GGA-PBEsol run on epsilon-Ag3Sn, +0.8% (010) biaxial strain finished: density of states within about 0.2 eV of the Fermi level = 0.281 states/eV per atom
BLYP run on K (space group Im-3m) finished: density of states within about 0.2 eV of the Fermi level = 0.684 states/eV per atom, mean Fermi velocity = 8.765 10⁵ m/s, Poisson's ratio (Hill average) = 0.336 [observed: Poisson's ratio 0.35 (bcc, 298 K, annealed)]
rev-vdW-DF2 run on PtGeSb2Te5 (space group #156), -1.5% (0001) biaxial strain finished: density of states within about 0.2 eV of the Fermi level = 0.559 states/eV per atom, energy relative to the unstrained cell = 2.576 meV/atom, mean in-plane stress, positive in tension = -0.917 GPa
PW91 run on beta-Co finished: density of states within about 0.2 eV of the Fermi level = 1.126 states/eV per atom, mean Fermi velocity = 3.832 10⁵ m/s, spin polarisation near the Fermi level = -73.75 %, largest spin moment on one atom = 1.693 μB [observed: Co (cubic close-packed (fcc), nanocrystalline, Fm-3m): ordered moment 1.8 μB (film, 21.6 nm, for Co, 300 K, SQUID magnetometry)]
GGA-PBE run on AlSb (space group #63) finished: density of states within about 0.2 eV of the Fermi level = 0.421 states/eV per atom
r²SCAN run on HfMoN2 (space group #187), +2% (0001) biaxial strain finished: density of states within about 0.2 eV of the Fermi level = 0.597 states/eV per atom, energy relative to the unstrained cell = 12.86 meV/atom, mean in-plane stress, positive in tension = 9.624 GPa
optB88-vdW run on GaSb (space group #119), at 0.5 GPa finished: density of states within about 0.2 eV of the Fermi level = 0.421 states/eV per atom, mean Fermi velocity = 11.23 10⁵ m/s
LDA run on ZrSnTe (space group P4/nmm), on the lattice of ZrGeTe finished: density of states within about 0.2 eV of the Fermi level = 0.266 states/eV per atom, shear modulus (Hill average) = 88.15 GPa, Young's modulus (Hill average) = 222.2 GPa, elastic constant C11 = 243.2 GPa, elastic constant C12 = 140.3 GPa, elastic constant C13 = 93.55 GPa
r²SCAN run on HfTiGe2Si2 (space group #5) finished: density of states within about 0.2 eV of the Fermi level = 0.322 states/eV per atom
r²SCAN run on MoZrCN (space group #123), same cell size and shape as HfZrCN finished: density of states within about 0.2 eV of the Fermi level = 0.535 states/eV per atom, mean Fermi velocity = 5.340 10⁵ m/s, shear modulus (Hill average) = 138.1 GPa, Young's modulus (Hill average) = 337.3 GPa, elastic constant C11 = 402.0 GPa, elastic constant C12 = 103.6 GPa
GGA-PBE run on LaCu2Ge2 (space group #139) finished: density of states within about 0.2 eV of the Fermi level = 0.286 states/eV per atom
GGA-PBEsol run on Mn2TlS2 (space group I4/mmm) finished: density of states within about 0.2 eV of the Fermi level = 0.825 states/eV per atom, spin polarisation near the Fermi level = -36.52 %, largest spin moment on one atom = 0.665 μB
rev-vdW-DF2 run on CoV2Se4 (space group C2/m), +1% uniaxial strain along [100] finished: density of states within about 0.2 eV of the Fermi level = 0.774 states/eV per atom
TPSS run on CaIn2Si2 (space group #99) (remark: doubtful) finished: density of states within about 0.2 eV of the Fermi level = 0.138 states/eV per atom
GGA-PBEsol run on BaNi2As2 (space group #12), -1.6% (001) biaxial strain finished: density of states within about 0.2 eV of the Fermi level = 0.691 states/eV per atom, energy relative to the unstrained cell = 4.499 meV/atom, mean in-plane stress, positive in tension = -2.312 GPa
LDA run on TiSi2C3 (space group #156) finished: density of states within about 0.2 eV of the Fermi level = 0.344 states/eV per atom